DFT results

Crystal; Space group; System; expt.; Method; Remark; Result
Cs2PtF6; P-3m1; (11-20) surface, 12.4 Å film; -; r2SCAN; -; surface energy per unit area 0.3 J/m²
Ti₂CN; P3m1; V_Ti⁰ (site 5 of 6), 48-atom host supercell; -; HSE06; -; mean density of states in a window of roughly ±0.4 eV centred on E_F 0.172 states/eV per atom
Ag₅Cu₄; Fmmm; -; -; optPBE-vdW; doubtful: it includes the strain energy of another functional's geometry; formation energy 0.0 eV per atom
Ca₃ZnAl₃Sn₂; P-62m; (10-10) face, slab thickness = 6.3 Å; -; HSE06; -; E_vac − E_F 3.5 eV
CuAl2-type Ta₂Ni; -; In_Ta, 1 out of 16; -; r2SCAN+rVV10; -; substitution energy E_sub 0.8 eV
Ca3AuAl3Ge2; P31m; -; -; mBEEF; -; mean density of states in a window of roughly ±0.4 eV centred on E_F 0.178 states/eV per atom
InAlSb2; P-4m2; (100) surface, 11.2 Å film; -; PBEsol; -; conduction band minimum below the vacuum level 4.2 eV
CdHgZn₂Te₄; Cm; (010) face, slab thickness = 11.1 Å; -; PBEsol; -; surface energy per unit area 0.2 J/m²
AlB2-type YB₂; -; Na_Y, 1 out of 8; -; rev-vdW-DF2; -; mean density of states in a window of roughly ±0.4 eV centred on E_F 0.291 states/eV per atom
Ta₂AlC MAX phase; P6₃/mmc; Ir_Ta, 1 out of 16; -; MS0; -; mean density of states in a window of roughly ±0.4 eV centred on E_F 0.347 states/eV per atom
CoPdNi₂; R3m; (11-20) face, slab thickness = 7.7 Å; -; PBEsol; -; surface energy per unit area 2.3 J/m²
UNi₂; P6₃/mmc; V_Ni⁰ (site 1 of 2), 36-atom host supercell; -; PBEsol; -; "mean density of states in a window of roughly ±0.4 eV centred on E_F 1.828 states/eV per atom; spin polarization ratio near the Fermi energy 22.80 %; total spin magnetic moment of the cell 14.9 μB; highest spin magnetic moment among all atomic sites 1.078 μB"
Li₂Hf₃ZrN₆; Cm; -; -; r2SCAN; -; mixing energy relative to LiHf₂N₃ and LiZr₂N₃ in the P-3m1 structure 1.155 meV/atom
In2AsBi; I-42d; (110) surface, 6.9 Å film; -; sX-LDA; -; computed E_g (direct) 0.567 eV
Nb7Mo5; Cmmm; neutral Mo vacancy (next to 8 Nb), 24-atom cell; -; PBEsol; -; mean density of states in a window of roughly ±0.4 eV centred on E_F 0.861 states/eV per atom
BaAl2Sn2; I4/mmm; -; -; PET-OMat-S (machine-learned potential); -; "elastic tensor component C44 6.45 GPa; ν (Hill average) 0.384; polycrystalline longitudinal sound velocity 3.174 km/s; polycrystalline shear wave velocity 1.378 km/s; θ_D from the mean sound velocity 151.4 K"
Rb₂IrO₂F₄; C2/m; (110) face, slab thickness = 15.5 Å; -; PBEsol; -; "mean density of states in a window of roughly ±0.2 eV centred on E_F 0.559 states/eV per atom; spin polarization ratio near the Fermi energy 98.85 %; highest spin magnetic moment among all atomic sites 0.346 μB"
HfCoSi; Pnma; (001) face, slab thickness = 3.5 Å; -; r2SCAN; -; "average nearest-neighbor distance 2.377 angstrom; slab thickness d between the centres of the outermost atoms 2.210 angstrom; closest atom–atom distance 2.230 angstrom"
BaSrIrBiO₆; P1; -; -; GAM; doubtful: it includes the strain energy of another functional's geometry; formation energy -1.4 eV per atom
Y₂WO₆; P4₂/mnm; Sr_Y, 1 out of 8; -; r2SCAN; -; substitution energy E_sub 4.6 eV
KCrS₂O₈; P-3; N_O (4-fold site), 1 out of 24; -; r2SCAN; doubtful; total spin magnetic moment of the cell 8 μB
MgTi4N5; Immm; (001) surface, 22.4 Å film; -; HSE06; -; E_vac − E_F 3.2 eV
HfZrTi₆Pd₈In₄Sb₄; C2; -; -; HSE06; -; formation energy -0.7 eV per atom
Ta₂Cr₂O₁₁; R-3m; -; -; HSE06; -; "computed largest spacing between adjacent energy levels near the Fermi level 3.178 eV; computed E_gap (HOMO-LUMO) 3.178 eV"
CaFeNiAs₂; I-4m2; -; -; PBEsol; not the ground state; average volume per atom 16 Å^3/atom
GaBNP; P3m1; (11-20) face, slab thickness = 6.4 Å; -; HSE06; -; "average nearest-neighbor distance 1.695 angstrom; slab thickness d between the centres of the outermost atoms 5.270 angstrom; closest atom–atom distance 1.397 angstrom"
Pd₅Ni; P4/mmm; (110) face, slab thickness = 3.8 Å; -; LDA; doubtful: it includes the strain energy of another functional's geometry; surface energy per unit area 2.3 J/m²
L10 CoPt; P4/mmm; -; ordered moment 1.7 μB (for Co, on a powder); PBEsol+SOC; -; "mean density of states in a window of roughly ±0.4 eV centred on E_F 1.235 states/eV per atom; highest spin magnetic moment among all atomic sites 1.832 μB; magnitude of the largest atomic orbital magnetic moment 0.096 μB"
MgTiN₂; R-3m; (11-20) face, slab thickness = 4.5 Å; -; r2SCAN+D3(BJ)-ATM; -; surface energy per unit area 3.3 J/m²
Cu₆Zn; R-3; (10-11) face, slab thickness = 12.7 Å; -; r2SCAN; -; mean density of states in a window of roughly ±0.2 eV centred on E_F 0.297 states/eV per atom
Y₂Cu₃InGa₄; P-4m2; -; -; r2SCAN; -; mean density of states in a window of roughly ±0.4 eV centred on E_F 0.339 states/eV per atom
Mg2Sc6C; Fm-3m; neutral Mg vacancy, 36-atom cell, from the pure elements; -; PBEsol; -; defect formation enthalpy ΔH_f 2.2 eV